## tetragonal V2AuCu (space group P4mm)
AM05 results
cell volume per atom: 13.6 A^3/atom

## cubic Sc2IrZn (space group Fm-3m)
PET-OMat-S (machine-learned potential) results
cell volume per atom: 17.6 A^3/atom

## β-MoGe2, [100] axis strained uniaxially by -1.2%
hybrid DFT (HSE06) results
cell volume per atom: 14.7 A^3/atom
experimental value: unstrained MoGe2 (Pnma): volume 15.65 Å³/atom (diffraction)

## rhombohedral FeInF6 (space group R-3)
MACE-MPA-0 (machine-learned potential) results
remark: not the ground state
G_H: 30.31 GPa
VRH Young's modulus: 62.49 GPa
C11: 54.57 GPa
C12: -17.39 GPa
C13: 17.92 GPa
C33: 86.16 GPa